CrCo$_2$B$_4$ (Immm, #71)
functional: DFT-PBEsol
mean atomic volume: 7 A^3/atom

PdGa$_2$F$_8$ (C2/m, #12)
functional: rev-vdW-DF2
mean atomic volume: 12 A^3/atom

C6H4F8N2O6 (P-1), at 2 GPa
functional: HSE06+D3
mean atomic volume: 10 A^3/atom
lab value: C6H4F8N2O6 (P-1) at ambient pressure: volume 11.69 Å³/atom (293 K, diffraction)

Ga$_2$AlN$_2$P (P3m1, #156), at 10 gigapascals
functional: DFT-r2SCAN
change in cell volume: -6.129 %

CaCoRuGe$_2$ (F222, #22), F222 ordered phase
functional: SevenNet-0 (machine-learned potential)
formation energy: -0.5 eV atom⁻¹

ZrSSe (Cm, #8)
functional: rev-vdW-DF2
mean atomic volume: 24 A^3/atom

Nb2MoO6 (P3)
functional: r2SCAN-L
DOS within ~0.4 eV of E$_F$: 0.559 states/eV per atom

Na$_2$FeC$_5$N$_6$H$_4$O$_3$ (Pnnm, #58), (001) in-plane biaxial strain of -3%
functional: DFT-PBEsol
strain-induced change in total energy: 2.063 meV/atom
mean in-plane stress σ$_∥$ (positive = tensile): -0.852 GPa

Mg$_2$CrTl$_5$B$_2$ (P4/mbm, #127)
functional: DFT-PBE
net magnetic moment μ: 0.4 Bohr magnetons per atom

V6Pb2O (P-3m1)
functional: DFT-r2SCAN
remark: doubtful: it includes the strain energy of another functional's geometry
formation energy: -0.3 eV atom⁻¹

magnesium fluorotitanate (P$\bar{3}$1c, #163)
functional: DFT (LDA)
remark: doubtful: it includes the strain energy of another functional's geometry
formation energy: -3.7 eV atom⁻¹

CrAlF$_6$ (Fm$\bar{3}$m, #225)
functional: HISS
net magnetic moment μ: 0.4 Bohr magnetons per atom

TaAu$_3$ (Pm$\bar{3}$m, #221)
functional: DFT-r2SCAN
formation energy: 0.3 eV atom⁻¹

Mn4CoPtNi4 (P4/m), +2% biaxial strain in the (001) plane
functional: DFT-PBEsol
remark: not the ground state
strain component in the direction normal to (001): -2.067 %

Y$_6$FeAs$_2$ (P$\bar{6}$2m, #189)
functional: DFT (LDA)
B$_0$: 75 GPa

Bi2Te3-type indium sesquitelluride, at 2 gigapascals
functional: DFT-r2SCAN
DOS within ~0.2 eV of E$_F$: 0.213 states/eV per atom

HfTiMo$_2$O$_{10}$ (P$\bar{1}$, #2), ε_[001] = +2.4%, uniaxial
functional: r2SCAN+rVV10
CBM effective mass: 1.19 m₀

PbS (Pm-3m), at 6 GPa
functional: r2SCAN+D3(BJ)
Fermi velocity averaged over the Fermi surface: 5.120 10⁵ m/s

Mg$_3$Pt$_3$Zn$_2$ (Immm, #71), (001) in-plane biaxial strain of +1%
functional: SevenNet-0 (machine-learned potential)
mean atomic volume: 16 A^3/atom

SrGeBr$_6$ (Fm$\bar{3}$m, #225)
functional: DFT-PBEsol
mean atomic volume: 41 A^3/atom

Pb4Po3Te (Pm-3m)
functional: HISS
computed VBM–CBM gap: 0.7 eV

CoAgInBi (Pmn2$_1$, #31)
functional: DFT-PBEsol
mean atomic volume: 20 A^3/atom

WC-type molybdenum monocarbide, (0001) in-plane biaxial strain of -0.75%
functional: DFT-r2SCAN
mean atomic volume: 10 A^3/atom

Ta$_2$Mo$_4$C$_3$ (C2/m, #12), (001) in-plane biaxial strain of -2.4%
functional: MACE-MPA-0 (machine-learned potential)
strain-induced change in total energy: 18.38 meV/atom
mean in-plane stress σ$_∥$ (positive = tensile): -9.858 GPa